| formula | symmetry | system | method | computed band gap [eV] | measured |
|---|---|---|---|---|---|
| S2 Sb2 Se1 | R-3m | - | SG4 | 0.42 | S2 Sb2 Se1 (alloy, Pnma): band gap = 1.42 eV (film, optical transmission) |
| monoclinic Cu2GeS3 | Cc | +1.5% biaxial strain in the (010) plane | HSE06 hybrid DFT | 1.26 | unstrained Cu2GeS3 (Cc): band gap = 1.59 eV (exciton photoluminescence) |
| Ba3 Bi2 | R-3 | - | HSE06 hybrid DFT | 0.27 | - |
| As2Te5 | Fdd2 | - | PBE0-1/3 | 1.98 | - |
| Al1 N3 Sc1 Y1 | P3m1 | - | DFT (PBEsol) | 0.25 | - |
| ordered Ga0.5Al0.5N | R3m | at 6 GPa | evGW0@r2SCAN | 4.72 | - |
| Pt1 Se1 Te1 | P-3m1 | - | HSE06+D3(BJ) | 0.00 | - |
| calcium hexafluorotitanate (CaTiF6) | Fm-3m | under uniaxial strain of -1% in the [110] direction | HSE06 hybrid DFT | 7.07 | - |
| Ga2AsSb | Cm | - | r2SCAN meta-GGA | 0.40 | GaAs0.5Sb0.5 (alloy, F-43m): band gap = 0.81 eV |
| Au1 Ca1 La2 Sr1 | P4/mmm | lattice fixed to that of SrCaLa2Rh | HSE06 hybrid DFT | 0.00 | - |
| Fe2 Pb1 Sn1 | Imm2 | - | HSE06 hybrid DFT | 0.00 | - |
| CdB2GeO6 | R-3 | - | B1WC | 5.13 | - |